Computed values

formula & space group & system & theory & remark & V/N [Å3/atom] & expt. \\
\hline
rhombohedral Li$_2$HfWO$_6$ & R3, rhombohedral & -3% uniaxial strain along [0001] & DFT-PBE & - & 10.8 & - \\
orthorhombic SbNbTe$_4$ & Cmmm, orthorhombic & - & PET-OMAD-S (machine-learned potential) & - & 32.6 & - \\
orthorhombic MgInAlO$_4$ & Imma, orthorhombic & - & MACE-MPA-0 (machine-learned potential) & - & 11.5 & - \\
orthorhombic Zr$_3$MoN$_4$ & Cmmm, orthorhombic & -0.75% uniaxial strain along [010] & DFT-PBEsol & - & 11.2 & - \\
cubic SnSi$_3$Ge$_4$ & P-43m, cubic & +1% biaxial strain in the (001) plane & MACE-MPA-0 (machine-learned potential) & - & 23.4 & - \\
Zn2GeSiN4 & Pc & -1% uniaxial strain along [001] & DFT-PBEsol & - & 10.7 & - \\
cubic Mn$_3$Al & Fm-3m, cubic & - & DFT-PBE & not the ground state & 11.6 & - \\
CuPt-ordered In$_2$AsSb & - & - & DFT-PBEsol & - & 31.4 & - \\
tetragonal hafnium(IV) selenide (HfSe$_2$) & P4$_2$/nmc, tetragonal & at 1.5 GPa & revPBE & - & 23.9 & - \\
orthorhombic WMo & Cmme, orthorhombic & +2% biaxial strain in the (010) plane & MACE-MPA-0 (machine-learned potential) & - & 16.2 & - \\
monoclinic AgInCuSn & Pm, monoclinic & at 4.5 GPa & DFT-PBEsol & - & 18.5 & - \\
defect chalcopyrite zinc indium telluride & - & at 6 GPa & PET-OMat-S (machine-learned potential) & - & 29.9 & - \\
YBr & P-3m1 & - & r²SCAN+D3(BJ) & - & 30.6 & - \\
Pt3Zn3Sn2 & Pm & +0.8% uniaxial strain along [010] & SevenNet-0 (machine-learned potential) & - & 19.0 & - \\
SrPbTi2O6 & I-42m & - & DFT-PBE & - & 12.3 & - \\
rhombohedral ZrSnGeSi$_3$N$_8$ & R3m, rhombohedral & +2.4% uniaxial strain along [0001] & PET-OMAD-S (machine-learned potential) & - & 10.4 & - \\
B2 LaMg & Pm-3m & - & DFT-PBE & - & 31.2 & volume = 31.29 Å³/atom (diffraction) \\
Sn4S2TeSe & Pm & - & r²SCAN+rVV10 & - & 27.5 & - \\
cubic bismuth antimonide (BiSb) & Fm-3m, cubic & - & PBE+D3 & - & 31.9 & - \\
wurtzite gallium monoarsenide & P6$_3$mc, hexagonal & +1% biaxial strain in the (10-10) plane & Tersoff (force field) & - & 22.9 & unstrained GaAs (F-43m): volume = 22.59 Å³/atom (diffraction) \\
rhombohedral TiWN$_2$ & R-3m, rhombohedral & at 3 GPa & DFT-PBEsol & - & 9.6 & - \\
CO2 & Ima2 & - & DFT-PBEsol & - & 9.2 & CO2 (Pa-3): volume = 14.82 Å³/atom (150 K, diffraction) \\
AuCu2I3 & P3m1 & +2.4% uniaxial strain along [11-20] & PET-OMat-S (machine-learned potential) & - & 30.2 & - \\
trigonal CaHgZn$_2$S$_4$ & P3m1, trigonal & - & DFT-PBE & - & 24.4 & - \\
triclinic ScVNbO$_6$ & P-1, triclinic & - & PBE+U & - & 11.1 & - \\
Ga4PAs3 & Amm2 & +1.5% biaxial strain in the (001) plane & PET-OMat-S (machine-learned potential) & - & 23.4 & - \\
trigonal AlBP$_2$ & P3m1, trigonal & - & SevenNet-l3i5 (machine-learned potential) & - & 15.7 & - \\
PbSi3C2Ge2 & Cm & - & DFT-PBEsol & - & 17.9 & - \\
4H-carborundum & - & at 8 GPa & PET-MAD-S 1.6+D3(BJ) (machine-learned potential) & - & 9.9 & SiC (R3m) at ambient pressure: volume = 10.36 Å³/atom (diffraction) \\
magnesite (magnesium carbonate) & R-3c, rhombohedral & +3% biaxial strain in the (11-20) plane & DFT-PBE & - & 10.1 & unstrained MgCO3 (R-3c): volume = 9.31 Å³/atom (297 K, diffraction) \\
PdNiSi2 & Pmn21 & +1% biaxial strain in the (100) plane & SevenNet-l3i5 (machine-learned potential) & - & 13.7 & - \\
SnGeSi3 & R3m & +1% biaxial strain in the (0001) plane & DFT-PBE & - & 24.5 & - \\